First-principles data

formula & space group & experiment & theory & remark & theoretical bandgap energy [eV] \\
\hline
SrBiO3 & P2_1/c & - & r2SCANh & - & 1.36 \\
TmPt7Sn2 & I4/mmm & - & r²SCAN & 4f levels left out & 0.00 \\
wolframite InNbO4 & - & - & DD-r2SCANH with spin-orbit coupling & - & 5.62 \\
ZnSnSbP & Cc & - & HSEsol & - & 0.98 \\
Ga4GeS4 & Pa-3 & - & HSE06 & - & 2.87 \\
Ag2HgSe2 & P21/c & - & HSE06 & - & 0.88 \\
Tm2Ta3Ge4 & P21/c & - & r²SCAN & 4f levels left out & 0.00 \\
cubic SrSnO3 & Pm-3m & SrSnO3 (Pnma): optical gap 4.1 eV (roughly, an indirect gap, at an unstated temperature) & TASK & - & 2.98 \\